Simulation summary

rhombohedral BaTiO3, +0.75% uniaxial strain along [11-20] by r2SCAN meta-GGA (remark: without LO-TO splitting) → ω_max(Γ) 543 cm^-1; vs experimental value: unstrained BaTiO3 (R3m): highest zone-centre phonon = 522 cm⁻¹ (single crystal, Raman scattering)
V4W in R-3m, No. 166 by PET-MAD-S 1.6 (machine-learned potential) → V/N 14.1 Å³/atom
SrAlGaTe4 in I222, No. 23 by GGA-PBEsol (remark: doubtful) → static ε_r 13.8
CoGa2 in P4/mmm, No. 123, -1% biaxial strain in the (110) plane by r2SCAN meta-GGA → V/N 14.5 Å³/atom
Ag2ZnSiO4 in Pc, No. 7 by GGA-PBEsol → V/N 12.8 Å³/atom; vs experimental value: volume = 12.98 Å³/atom (diffraction)
TiTaSb in I4/mmm, No. 139 by r2SCAN meta-GGA → unit-cell parameter a 4.035 Å, c 14.33 Å, density 9.982 g/cm3, mean nearest-neighbour distance 2.813 Å
HfNiGe in P6_3mc, No. 186 by PET-OMat-S (machine-learned potential) → Voigt–Reuss–Hill shear modulus 84.39 GPa, Hill-averaged Young's modulus 210.9 GPa, elastic stiffness coefficient c11 262.7 GPa, elastic stiffness coefficient c12 108.0 GPa, elastic stiffness coefficient c13 84.48 GPa, elastic stiffness coefficient c33 201.7 GPa
Li2LaPd2 in Fmmm, No. 69 by PET-MAD-S 1.6 (machine-learned potential) → V/N 19.4 Å³/atom
ordered Cd0.25Hg0.75Te in Amm2, No. 38, +5.4% shear strain between [001] and [100] by Stillinger-Weber (force field) → energy relative to the unstrained structure 5.817 meV/atom, shearing stress 1.018 GPa
AlVO4 in Cmcm by r2SCAN meta-GGA → calculated electronic band gap 3.48 eV
In4NAs3 in P3m1, No. 156, at 3 GPa by MACE-MPA-0 (machine-learned potential) (remark: without LO-TO splitting) → ω_max(Γ) 517 cm^-1
B4PAs2Sb in Pmm2 by GGA-PBEsol (remark: doubtful) → average high-frequency dielectric constant 10.41, isotropic average of the lattice thermal conductivity tensor at 300 K 207.7 W m⁻¹ K⁻¹, direction-averaged lattice contribution to the thermal conductivity at 300 K with every element isotopically pure 240.8 W m⁻¹ K⁻¹, mean long-wavelength refractive index 3.226
K2PbSnSb2 in P3m1, No. 156 by GGA-PBEsol (remark: without LO-TO splitting) → ω_max(Γ) 169 cm^-1
TiAl2 in Pmmn, No. 59 by HSE06 hybrid DFT → calculated electronic band gap 0.00 eV
Ti2IrNi3 in R-3m, No. 166 by r2SCAN meta-GGA → calculated electronic band gap 0.00 eV
Ba2MgSe2Cl2 in I4/mmm, No. 139 by GGA-PBEsol (remark: without LO-TO splitting) → ω_max(Γ) 307 cm^-1